Calculated properties

formula  space group  case  functional  result  experiment
rock-salt HfN  -  +1.5% (001) biaxial strain  GGA-PBE  atomic volume 12.0 Å³ per atom  unstrained HfN (Fm-3m): volume = 11.53 Å³/atom (diffraction)
SnSi7C8  Pm  -1.5% biaxial strain in the (001) plane  GFN1-xTB (tight binding)  atomic volume 11.2 Å³ per atom  -
hexagonal ReB2  P63/mmc  +2% uniaxial strain along [1-100]  r²SCAN  wavenumber of the lowest-lying optical phonon at the Brillouin zone centre (negative if imaginary) 149.2 cm⁻¹  -
InCu2ScO4  P-3m1  -  r²SCAN  unit-cell edge length a 3.266 Å; cell length c 11.50 Å; density 5.483 g/cm^3; ⟨dNN⟩ 1.911 Å; shortest bond length from Cu to its first coordination sphere 1.824 Å; longest Cu–neighbour distance in the first coordination sphere 1.839 Å  -
InAs  -  +1% (110) biaxial strain  SevenNet-l3i5 (machine-learned potential)  strain energy per atom 1.593 meV per atom; avg. in-plane stress (+ = tension) 0.860 GPa  -
brannerite-type V2ZnO6  -  P = 2 GPa  r²SCAN  theoretical smallest direct gap 2.456 eV  V2ZnO6 (C2/m) at ambient pressure: smallest direct gap = 2.6 eV (powder, diffuse reflectance)
AgW2  Fmmm  uniaxial strain ∥ [100]: -1.5%  PBE+SOC  density of electronic states g(E) within roughly 0.2 eV on either side of the Fermi level 0.685 states/eV per atom; mean Fermi velocity ⟨vF⟩ 4.623 10⁵ m/s  -
AlTaB4  Pmmm  -  GGA-PBE  density of states at the Fermi level 0.210 states/eV per atom; G_VRH 137.5 GPa; Young's modulus (Voigt–Reuss–Hill average) 347.1 GPa  -